First-principles data

[r2SCAN] indium orthotantalate (InTaO₄) [C2/c, no. 15] (remark: without LO-TO splitting): highest optical phonon frequency at Γ = 797 cm-1; vs experiment: InTaO4 (P2/c): highest zone-centre phonon 829 cm⁻¹ (powder, Raman scattering)
[r2SCAN] In₄SnS₄ [Pa-3, no. 205], (110) surface plane (remark: perhaps lowered by a distortion): surface energy per unit area = 0.67 J m⁻²
[r2SCAN] AgBO2 [Cc]: enthalpy of formation = -1.62 eV per atom
[r²SCAN+rVV10] Fe₂Al₂S₅ [P2/c, no. 13]: theoretical density = 3.18 g/cm^3, cohesive energy = 4.50 eV per atom